First-principles data

Bi replacing Pb (Bi_Pb) in Cu₂O₂Pb (C2/c, monoclinic) was studied in the study of a defect (r2SCAN, against HSE06's band edges), where its defect formation energy at mid-gap under the most favorable growth conditions equals 0.32 eV.

L11 CuNi (R3̄m, rhombohedral) was studied in r2SCAN meta-GGA, where its density equals 9.35 g/cc, its E_hull (compound itself excluded from the hull) equals 39 meV atom⁻¹, its E_coh equals 4.22 eV per atom and its DOS(EF) equals 0.57 per eV per atom.

Cd₄Mg₇PbS₁₆Zn₄ (I4̄, tetragonal) was studied in r2SCANh, where its formation energy equals -1.20 eV per atom.

Ga₃Hf₃Nb₂ (P6₃/mcm, hexagonal) was studied in r2SCAN meta-GGA (remark: +1.70 eV and +2.86 eV on other faces), where its E_ads(H) − E_ads(N) (r2SCAN) equals 2.15 eV.

Pd3Te2 (Cmcm) was studied in DFT (PBEsol), where its modulus of rigidity equals 29 GPa and its Young's modulus (Y) equals 82 GPa.

the BaGe₃Pd(105) surface (I4mm, tetragonal) was studied in r2SCAN meta-GGA, where its specific surface energy equals 0.86 J/m2.

Within r2SCAN meta-GGA, Cu24Ti4Mo3ReSe32 (I-42m) is found to have a density of 5.57 g/cc, an E_hull (compound itself excluded from the hull) of 7 meV atom⁻¹, an E_coh of 3.91 eV per atom and a DOS(EF) of 0.11 per eV per atom.

PrPa15N16 (Im-3m) was studied in DFT (PBEsol) (remark: 4f moments left out), where its magnetic moment per atom equals 0.00 μB per atom.

Within r2SCAN meta-GGA, In₃Sr₅ (I4/mcm, tetragonal) is found to have a density of 4.09 g/cc, an E_hull (compound itself excluded from the hull) of 9 meV atom⁻¹, an E_coh of 2.48 eV per atom and a DOS(EF) of 0.72 per eV per atom.

Within r2SCAN meta-GGA, UTaO5 (P2221) is found to have a formation energy of -3.31 eV per atom.

CdCu₂GeS₃Te (Cm, monoclinic) was studied in r2SCAN with spin-orbit coupling, where its VB-edge spin splitting Δv from r2SCAN equals 8 meV, its linear spin-splitting coefficient at the valence band maximum (r2SCAN) equals 0.48 eV Å, its r2SCAN Rashba fraction of the VBM spin texture equals 69 %, its single-axis spin fraction at the valence band edge in r²SCAN equals 95 % and its overall weight of one spin axis in the VB-edge spin texture with the r2SCAN meta-GGA equals 91 %.

Within r2SCAN+rVV10, the Ag₂Ga₂STe₃(110) surface (C2, monoclinic) is found to have a specific surface energy of 0.42 J/m2.

In the lab, AgSbTe2 (P4/mmm) shows a volume of 27.91 Å³/atom (293 K, diffraction). L10 silver antimony telluride was studied in r2SCAN+rVV10, where its mean atomic volume equals 27.7 Å3/atom.

In₅P₃Te₃ (Cm, monoclinic) was studied in the study of doping limits (r2SCAN+rVV10, against HSE06's band edges), where its p-type pinning level E_pin − E_VBM equals -0.24 eV and its n-type doping limit below the conduction band minimum equals -0.222 eV.

Within HSE06 hybrid DFT, tricalcium disilicate (Ca₃Si₂O₇) (P2₁/c, monoclinic) is found to have a calculated bandgap of 6.22 eV.

Pd₂Se₃ (Pmmn, orthorhombic) was studied in r2SCAN+rVV10, where its formation energy equals -0.31 eV per atom.